Simulation summary

Q: What does HSE06 give for 6H hexagonal perovskite Ba3SrTa2O9 (pressure: 6 GPa)?
A: The length of lattice vector a is 5.997 Å, the c-axis lattice parameter is 15.04 Å, the mass density is 7.130 g/cm^3, the mean nearest-neighbour (NN) spacing is 2.112 Å, the shortest O–neighbor distance in the first coordination shell is 1.880 Å and the maximum first-shell bond length around oxygen is 2.115 Å.
In experiments on Ba3SrTa2O9 (P63/m) at ambient pressure, a = 6.078, c = 15.336 Å (diffraction).

Q: What does GGA-PBEsol give for Pb2BiTaO6 (C2/m) (-3% biaxial strain in the (100) plane)?
A: The length of lattice vector a is 10.09 Å, the cell length b is 5.696 Å, the c-axis lattice parameter is 5.907 Å, the mass density is 10.42 g/cm^3, the mean nearest-neighbour (NN) spacing is 2.114 Å and the shortest Pb–neighbor distance in the first coordination shell is 2.490 Å.

Q: What does r²SCAN give for Ca1 Mg1 Pd2 Si2 (P-3m1) (uniaxial strain ε = -0.5% along [11-20])?
A: The length of lattice vector a is 4.236 Å, the c-axis lattice parameter is 7.045 Å, the mass density is 5.074 g/cm^3, the mean nearest-neighbour (NN) spacing is 2.621 Å, the shortest Mg–neighbor distance in the first coordination shell is 2.738 Å and the maximum first-shell bond length around magnesium is 2.856 Å.

Q: What does r2SCAN+rVV10 give for In2ZrI6 (P-31m) (at 3 GPa)?
A: The length of lattice vector a is 7.701 Å, the c-axis lattice parameter is 6.277 Å, the mass density is 5.574 g/cm^3, the mean nearest-neighbour (NN) spacing is 2.927 Å and the average first-shell bond length around the I site is 2.856 Å.

Q: What does r²SCAN give for Pb7 S5 Se1 Te1 (R3m)?
A: The length of lattice vector a is 4.301 Å, the c-axis lattice parameter is 73.68 Å, the mass density is 7.669 g/cm^3 and the mean nearest-neighbour (NN) spacing is 3.020 Å.

Task: estimate the GGA-PBEsol result for ZrPdSb (Pnma).
Answer: length of lattice vector a 6.764 Å, cell length b 4.302 Å, c-axis lattice parameter 7.918 Å, mass density 9.209 g/cm^3 and mean nearest-neighbour (NN) spacing 2.721 Å
In the lab, ZrPdSb (Pnma) shows a = 6.814, b = 4.289, c = 7.87 Å (diffraction, on the paper's own axes).

Task: estimate the r²SCAN result for Ir2 Ni1 Se4 (C2/m) (uniaxial strain ε = -1.6% along [001]).
Answer: length of lattice vector a 12.41 Å, cell length b 3.755 Å, c-axis lattice parameter 6.337 Å, mass density 9.895 g/cm^3, mean nearest-neighbour (NN) spacing 2.480 Å and shortest Ir–neighbor distance in the first coordination shell 2.465 Å

Task: estimate the r²SCAN result for Pd1 Ru1 V6 (Pm-3).
Answer: length of lattice vector a 4.766 Å, mass density 7.873 g/cm^3 and mean nearest-neighbour (NN) spacing 2.433 Å